DFT results

Within r²SCAN, 211 MAX phase Zr2CAl is found to have a formation energy of -0.78 eV per atom. cubic ordered Si0.625Ge0.375 (space group P-43m) was studied in r²SCAN, where its transverse speed of sound in a polycrystal equals 4.264 km/s and its elastic Debye temperature equals 507.2 K. CdO (space group Fm-3m) was studied in GGA-PBEsol (remark: doubtful), where its density of states within about 0.4 eV of the Fermi level equals 0.046 states/eV per atom. The (11-20) surface of VSe (space group P63/mmc) (3.6 Å film) was studied in r2SCAN+rVV10 (remark: not the ground state), where its density of states within about 0.4 eV of the Fermi level equals 0.479 states/eV per atom, its spin polarisation near the Fermi level equals 48.15 % and its largest spin moment on one atom equals 2.646 μB. Within HSE03, a neutral Se vacancy in a sheet of Sb2Se2Te (35-atom cell) is found to have a theoretical widest gap near the Fermi level of 0.581 eV and a theoretical gap between filled and empty levels of 0.581 eV. Within PBE0@PBE, Si substituting for Ge in Mg2SnGeO6 (space group R3) (1 in 4) is found to have a theoretical widest gap near the Fermi level of 5.726 eV and a theoretical gap between filled and empty levels of 5.726 eV. A two-dimensional crystal of monoclinic ordered Hf0.6Zr0.4S2 (space group C2/m) (2-layer slab) was studied in r2SCAN+D3(BJ), where its mean distance to the nearest neighbour equals 2.541 Å, its height between the outermost atoms equals 8.790 Å and its mean spacing of the layers equals 5.883 Å. Within AM05, the (110) facet of monoclinic SrCaN (space group P2/m) (12.6 Å slab) is found to have a work function of 0.74 eV. The (001) facet of tetragonal NiCu2 (space group I4/mmm) (21.1 Å slab) was studied in MEAM (force field), where its surface energy equals 1.39 J/m². cubic elemental manganese (Mn) (space group Fm-3m) was studied in LDA (remark: doubtful), where its volume equals 10.1 Å³ per atom. In the lab, Mn (I-43m) shows a volume of 12.20 Å³/atom (diffraction). Within r²SCAN, the (11-20) surface of NaTaN2 (space group R-3m) (9.3 Å film) is found to have a mean distance to the nearest neighbour of 2.082 Å, a distance between the film's outermost nuclei of 8.212 Å and a shortest distance between two atoms of 1.918 Å. Within LDA, WC-type NbN (space group P-6m2) is found to have a density of states within about 0.2 eV of the Fermi level of 0.120 states/eV per atom. Within r²SCAN, tetragonal Fe2CoNi (space group P4/mmm) (remark: doubtful: it includes the strain energy of another functional's geometry) is found to have a formation energy of -0.09 eV per atom. The (111) facet of fluorite-type platinum dialuminide (13.6 Å slab) was studied in GGA-PBEsol (remark: doubtful), where its density of states within about 0.2 eV of the Fermi level equals 0.444 states/eV per atom. Within PBE+D3(BJ), a sheet of ScSbSe2Te (space group R3m) (2 layers) is found to have a cleavage energy of 0.73 J/m². A (0001) film of Mn3Ir (about 8 Å thick) was studied in GGA-PBEsol, where its density of states within about 0.2 eV of the Fermi level equals 1.222 states/eV per atom. Within LDA, the (10-10) facet of trigonal Al5InN6 (space group P31m) (4.8 Å slab) is found to have a theoretical band gap of 1.66 eV. Within GGA-PBEsol, the (100) facet of monoclinic TaWGe2Si2 (space group C2/m) (8.2 Å slab) (remark: doubtful: it includes the strain energy of another functional's geometry) is found to have a surface energy of 1.95 J/m². Within PBEsol+D3(BJ), monoclinic MgCdZnO3 (space group P21/m) is found to have a theoretical widest gap near the Fermi level of 0.969 eV and a theoretical gap between filled and empty levels of 0.969 eV. The (11-20) facet of rhombohedral ordered Cd0.2Zn0.8Se (space group R3m) (4.1 Å slab) was studied in r²SCAN (remark: doubtful: it includes the strain energy of another functional's geometry), where its surface energy equals 0.31 J/m². Within MACE-MPA-0 (machine-learned potential), trigonal ordered Zn0.5Hg0.5S0.5Te0.375Se0.125 (space group P3m1) is found to have a bulk modulus of 46 GPa. rhombohedral ZrNbC2 (space group R-3m) was studied in LAK, where its density of states within about 0.4 eV of the Fermi level equals 0.283 states/eV per atom. Within rVV10, a two-dimensional crystal of Al3BN4 is found to have an ionization energy of 5.41 eV. Sn replacing Sb in tetragonal ordered In0.5Al0.5Sb (space group P-4m2) (doped with 25% tin and biaxially strained by -2.25% in the (001) plane) was studied in GGA-PBEsol, where its lattice constant a equals 4.372 Å, its lattice constant c equals 6.598 Å, its mean distance from the doped site to its 4 nearest neighbours equals 2.723 Å and its change in volume per atom equals 1.612 %.